Calculated properties

| Formula | Symmetry | System | Theory | Remark | Cell volume per atom [Å³/atom] | observed |
|---|---|---|---|---|---|---|
| TaAg6Sb | P4/mmm | - | HSE | doubtful: it relaxed to a cell whose proportions differ from the given one's by over 8% | 18.5 | - |
| Sr₂SiH₈ | C2/m | - | MACE-MPA-0 (machine-learned potential) | - | 13.3 | - |
| Rh₂CoAgAl₄ | R-3m | - | HSE | - | 13.5 | - |
| CaAuGa₆ | P4/mmm | - | PET-OMat-S (machine-learned potential) | - | 20.6 | - |
| cesium lead tribromide | Amm2 | - | PET-OMat-S (machine-learned potential) | doubtful | 42.1 | CsPbBr3 (Pnma): volume 39.83 Å³/atom (diffraction) |
| Pb2SnS2Te | P3m1 | - | PET-MAD-S 1.6 (machine-learned potential) | - | 28.7 | - |
| Ti₄AlN₄ | I4/m | - | r²SCAN | - | 10.3 | - |
| MgSbF₅ | Immm | - | PET-MAD-S 1.6 (machine-learned potential) | - | 14.4 | - |
| SrSn₅Te₆ | C2/m | - | PET-OMat-S (machine-learned potential) | - | 34.0 | - |
| YPt2Ge2 | P4/nmm | at 12 GPa | HSE | - | 16.9 | - |
| HfAlGe | Cmcm | ε_biax = +0.75% in the (001) plane | GGA-PBEsol | - | 17.6 | - |
| Ba₂BO₃Br | P321 | - | MACE-MPA-0 (machine-learned potential) | - | 26.5 | - |
| YSn₂ | Cmcm | ε_biax = +2.4% in the (001) plane | PET-MAD-S 1.6 (machine-learned potential) | - | 27.1 | - |
| Ag₃CuBr₈ | R-3m | at a pressure of 2 GPa | revTPSS | - | 24.2 | - |
| InAlNSb | P3m1 | - | LDA | - | 20.6 | - |
| Zr₃AlN | Cmcm | ε_biax = -0.8% in the (010) plane | GGA-PBEsol | - | 16.9 | - |